## rhombohedral ordered MgSe<sub>0.75</sub>S<sub>0.25</sub> in R3m, no. 160, Se-site As (AsSe)
the study of a defect (r²SCAN+rVV10, along one configuration coordinate) results
total Huang-Rhys (HR) factor of the defect centre: 17.6
room-temperature linewidth of the acceptor emission band: 0.44 eV

## tetragonal sodium yttrium molybdate in I-4, no. 82
r2SCAN results
shear modulus: 40 GPa
E: 104 GPa

## cubic Co<sub>16</sub>Sc<sub>6</sub>Si<sub>7</sub> in Fm-3m, no. 225
r²SCAN, from the Fermi surface results
average plasma frequency ω<sub>p</sub>: 1.44 eV

## Hf5Al3N in P63/mcm, (21-32) surface
r2SCAN results
surface energy γ: 2.11 J m-2

## LiBiGe3Te5 in R3m
r²SCAN+rVV10 results
V/N: 27.9 Å^3/atom

## CoOs in Pmma, (101) surface
r2SCAN results
workfunction: 4.73 eV

## La5CS4 in I4/m
r²SCAN+rVV10 results
E<sub>form</sub>: -2.03 eV/atom

## tetragonal Mg<sub>2</sub>LaSi<sub>2</sub> in P4/mmm, no. 123
r2SCAN results
V/N: 21.7 Å^3/atom

## monoclinic ZnTlAsO<sub>4</sub> in P2<sub>1</sub>, no. 4
r2SCAN results
shear modulus: 17 GPa
E: 46 GPa

## rhombohedral HgP in R-3m, no. 166
r2SCAN results
E<sub>b</sub> (hydrogenic donor): 6.5 meV
effective Bohr radius of a hydrogenic donor: 52.4 Å
static relative permittivity ε<sub>r</sub> screening a point charge: 20.8

## rhombohedral Nb<sub>15</sub>SnBa<sub>24</sub>O<sub>64</sub> in R3m, no. 160
r2SCAN results
theoretical density: 5.33 g/cm^3
energy relative to competing phases: 50 meV atom⁻¹
cohesive energy of the solid: 6.26 eV/atom
DOS at E<sub>F</sub>: 0.18 per eV per atom

## monoclinic Pt<sub>3</sub>Y<sub>4</sub>Si in P2<sub>1</sub>/m, no. 11
r2SCAN results
E<sub>form</sub>: -1.22 eV/atom

## rhombohedral InBi<sub>3</sub>Te<sub>6</sub> in R3m, no. 160
HSE06+D3 results
V/N: 31.6 Å^3/atom

## monoclinic La<sub>2</sub>SbH<sub>3</sub> in C2/m, no. 12
HSE06 with spin-orbit coupling results
calculated energy gap: 1.05 eV

## Mg2InSbN4 in Pmn21
r2SCAN results
high-frequency dielectric constant ε<sub>∞</sub> (r2SCAN): 5.46

## Mg4CdTe5 in I-4, (120) surface, slab: large
the study of adsorption in HSE06+D4 (starting from r²SCAN+rVV10's structures) results
CO adsorption energy (HSE06+D4): -0.52 eV

## tetragonal Ca<sub>2</sub>Cs<sub>3</sub>Cl<sub>7</sub> in I4/mmm, no. 139
DD-r²SCANH with spin-orbit coupling results
calculated energy gap: 8.64 eV

## Rb5YO4 in Pbca
r2SCAN results
shear modulus: 10 GPa
E: 27 GPa

## rhombohedral Co<sub>9</sub>Zr<sub>2</sub>Th in R-3m, no. 166
r2SCAN results
elongation of the equilibrium crystal shape: 1.05
flatness of the Wulff polyhedron: 1
fractional area of the dominant set of symmetry-equivalent faces on the Wulff polyhedron: 28 %
average surface energy γ<sub>avg</sub> of the Wulff particle: 2.09 J m-2
E<sub>f</sub> of a 5 nm nanoparticle: 0.085 eV/atom
sphericity Ψ of the equilibrium particle shape: 0.97

## Ca2BiCrO6 in Cmc21
r2SCAN results
E<sub>form</sub>: -2.44 eV/atom

## monoclinic In<sub>3</sub>SbS<sub>6</sub> in P2<sub>1</sub>/m, no. 11
HSE06 results
calculated energy gap: 2.28 eV

## cubic ordered Mg<sub>1.875</sub>Hg<sub>0.125</sub>C in F-43m, no. 216
r²SCANh results
V/N: 13.4 Å^3/atom

## rhombohedral Sb<sub>3</sub>AsTe<sub>3</sub> in R3m, no. 160
r2SCAN results
net magnetization: 0.00 μ_B/atom

## K<sub>2</sub>ZnTe<sub>2</sub> (potassium zinc telluride) in No. 72
an optimally tuned hybrid with spin-orbit coupling results
calculated energy gap: 3.51 eV
measured: band gap 3.0 eV (powder, optical)

## LaMgSn2 in I-42m
r2SCAN results
V/N: 27.5 Å^3/atom

## Zr6Ni2N in C2/m, (10-1) surface, no spin
PBEsol results
workfunction: 3.76 eV

## triclinic Pd<sub>4</sub>Te<sub>3</sub>Cl<sub>4</sub> in P-1, no. 2
HSE06+D3 results
calculated minimum direct band gap: 1.62 eV
calculated band gap including spin-orbit coupling: 1.36 eV
theoretical density: 6.12 g/cm^3
energy relative to competing phases: 35 meV atom⁻¹

## hexagonal Au<sub>3</sub>CaLi<sub>2</sub> in P6<sub>3</sub>/mmc, no. 194
r2SCAN results
shear modulus: 20 GPa
E: 53 GPa

## Tm<sub>2</sub>PbTe (thulium lead telluride) in No. 141, neutral Te-site vacancy (VTe)
r²SCAN+rVV10 results
remark: 4f moments left out
change in net magnetic moment per vacancy: 0.00 Bohr magnetons

## triclinic Hf<sub>7</sub>BaAsO<sub>16</sub> in P1, no. 1
r2SCAN results
remark: the magnetic order is undecided
largest atomic magnetic moment: 0.15 Bohr magnetons
μ_0M_s: 0.04 T

## monoclinic MoYN<sub>3</sub> in C2/c, no. 15
r2SCAN results
lowest E<sub>f</sub> (antisite pair): 3.71 eV

## GdBiTe3 in R3m
r2SCAN results
V/N: 36.1 Å^3/atom